Crystal & Space group & System & Theory & Remark & Result & experiment \\
\hline
C$_4$S$_6$ & No. 14 & pressurized to 3 GPa & DSH & - & calculated lowest direct band-gap energy E$_{dir}$ 2.286 eV & - \\
ordered Ga$_{0.6}$In$_{0.4}$P$_{0.4}$Sb$_{0.6}$ & No. 119 & - & CAM-B3LYP & doubtful: differences from other cells or methods may come from unequal k-meshes, smearings or other settings & calculated lowest direct band-gap energy E$_{dir}$ 3.373 eV & - \\
K$_2$O & No. 136 & - & WC & - & calculated lowest direct band-gap energy E$_{dir}$ 0.773 eV & - \\
CH$_3$F$_2$NOS & No. 2 & - & HISS & - & calculated lowest direct band-gap energy E$_{dir}$ 7.991 eV & - \\
K$_2$TeI$_6$ & No. 148 & - & HSE12s & - & calculated lowest direct band-gap energy E$_{dir}$ 2.418 eV & - \\
chalcopyrite-type CuPN$_2$ & - & - & GW (G₀W₀@HSE06) & - & calculated lowest direct band-gap energy E$_{dir}$ 3.728 eV & - \\
C2H14F4O5SZr & P-1 & - & DD-RSH-CAM & - & calculated lowest direct band-gap energy E$_{dir}$ 9.102 eV & - \\
In2TaNbO8 & P2 & +1.2% biaxial strain in the (010) plane & HSE06@PBE & - & calculated lowest direct band-gap energy E$_{dir}$ 5.323 eV & - \\
Cu$_2$SiS$_2$Te & No. 44 & cell parameters taken from Cu$_2$GeS$_2$Te & GW (G₀W₀@HSE06) & - & calculated lowest direct band-gap energy E$_{dir}$ 1.739 eV & - \\
In5Ga3Se8 & P3m1 & -1% uniaxial strain along [11-20] & rev-vdW-DF2 & - & calculated lowest direct band-gap energy E$_{dir}$ 0.326 eV & - \\
ordered Hf$_{0.5}$Zr$_{0.5}$Mo$_2$O$_8$ & No. 12 & - & DD-r²SCANH & - & calculated lowest direct band-gap energy E$_{dir}$ 5.230 eV & - \\
BTe$_3$O$_3$F$_{15}$ & No. 176 & biaxially strained by +1.5% in the (0001) plane & TPSSh & - & calculated lowest direct band-gap energy E$_{dir}$ 5.800 eV & - \\
LaTaN$_2$O & No. 69 & biaxially strained by +1% in the (100) plane & B3PW91 & - & calculated lowest direct band-gap energy E$_{dir}$ 2.004 eV & unstrained LaTaN2O (alloy, Imma): band gap = 2.0 eV (optical measurement) \\
LaLuCu2O4 & P-3m1 & - & r²SCAN & - & calculated lowest direct band-gap energy E$_{dir}$ 2.926 eV & - \\
AgLuTe$_2$ & No. 166 & - & HSE06 & - & calculated lowest direct band-gap energy E$_{dir}$ 2.543 eV; harmonic mean of the directional hole effective masses 0.236 m_e & - \\
P$_2$O$_5$ & No. 194 & - & HSE06+D3 & - & calculated lowest direct band-gap energy E$_{dir}$ 3.122 eV & - \\
Ba2BiTaO6 & C2/m & +3% biaxial strain in the (010) plane & LDA & - & calculated lowest direct band-gap energy E$_{dir}$ 2.393 eV & Ba2BiTaO6 (R-3): band gap = 3.2 eV (film, 40 nm, optical absorption) \\
AlAsSiS & No. 156 & biaxially strained by +0.5% in the (0001) plane & RS-DDH & - & calculated lowest direct band-gap energy E$_{dir}$ 2.745 eV; median optical excitation energy 5.644 eV & - \\
ordered K$_{0.5}$Na$_{0.5}$SrCl$_3$ & No. 146 & +2.25% [11-20] uniaxial strain, lateral dimensions fixed & HSE06 & - & calculated lowest direct band-gap energy E$_{dir}$ 6.572 eV; E(ε) − E(0) 1.274 meV atom⁻¹; uniaxial stress (tension positive) 0.735 GPa & - \\
Pb$_2$CdS$_2$Se & No. 44 & - & DD-r²SCANH+SOC & - & calculated lowest direct band-gap energy E$_{dir}$ 1.072 eV & - \\
LiHgSeH & No. 166 & - & PBEsol+D3(BJ) & - & calculated lowest direct band-gap energy E$_{dir}$ 0.740 eV & - \\
C6H14N4O4Te2 & P-1 & at 0.5 GPa & DD-RSH-CAM & - & calculated lowest direct band-gap energy E$_{dir}$ 4.167 eV & - \\
BaCa$_2$MgSi$_2$O$_8$ & No. 164 & - & HSE06 & - & calculated lowest direct band-gap energy E$_{dir}$ 6.601 eV & - \\
ordered In$_{0.25}$Al$_{0.75}$Sb$_{0.25}$As$_{0.75}$ & No. 156 & biaxially strained by -2% in the (0001) plane & TM & - & calculated lowest direct band-gap energy E$_{dir}$ 0.771 eV & - \\